Computed values

At the SevenNet-0 (machine-learned potential) level, Lu2BiO2 [I4/mmm] (remark: without LO-TO splitting) shows a highest-frequency Γ mode without LO–TO splitting of 424 1/cm.
At the HSE06 hybrid DFT level, YZn2Sn2 [P4/nmm] shows an average volume per atom of 23 Å^3/atom.
According to PBEsol+SOC, Eu2O2Se [P-3m1] has a DOS near EF (about ±0.2 eV) of 1.803 states/eV per atom, a maximum site-projected spin moment of 6.061 Bohr magnetons and a highest atom-resolved orbital moment mL in absolute value of 0.949 Bohr magnetons.
At the WC level, Cd3STe2 [Imm2] (-2% biaxial strain in the (001) plane) (remark: doubtful) shows a directional harmonic mean hole mass ⟨1/mh*⟩⁻¹ of 0.152 mₑ.
According to SCAN, NbB2 [P6/mmm] (on the lattice of WB2) has a DOS near EF (about ±0.2 eV) of 0.321 states/eV per atom and an average band velocity magnitude at EF of 9.061 10⁵ m/s.
Experimentally, TaNbWMo (alloy, Im-3m) has a Young's modulus of 220 GPa (296 K, static compression test). At the SevenNet-l3i5 (machine-learned potential) level, TaNbWMo [F-43m] shows a GH of 44.73 GPa, a Young's modulus (Voigt–Reuss–Hill average) of 126.1 GPa, an elastic stiffness c11 of 299.4 GPa, an elastic stiffness c12 of 199.1 GPa, an elastic stiffness c44 of 41.44 GPa and a Poisson's ratio (Voigt–Reuss–Hill average) of 0.410.
According to r2SCAN meta-GGA, Ca2MoO5 [C2] (-0.75% biaxial strain in the (001) plane) has an average volume per atom of 15 Å^3/atom.
According to DFT (PBEsol), Ca2PtAu [Amm2] (-1.2% uniaxial strain along [100]) has a lowest zone-center optical phonon frequency (negative if imaginary) of 66.77 1/cm.
According to N12, Rb2PbCl4 [C2/m] (remark: doubtful: it relaxed to a cell whose proportions differ from the given one's by over 8%) has an average volume per atom of 34 Å^3/atom.
At the r2SCAN meta-GGA level, NaHgSe [C2/m] (+2% uniaxial strain along [001], other dimensions held) shows a directional harmonic mean hole mass ⟨1/mh*⟩⁻¹ of 0.552 mₑ.
According to r2SCAN meta-GGA, ordered ZnS0.5Se0.5 [P3m1] has an E_form of -0.9 eV atom⁻¹.
At the HSE06 hybrid DFT level, Cs2Zn3Cd5P2As4 [Fmm2] shows an average volume per atom of 26 Å^3/atom.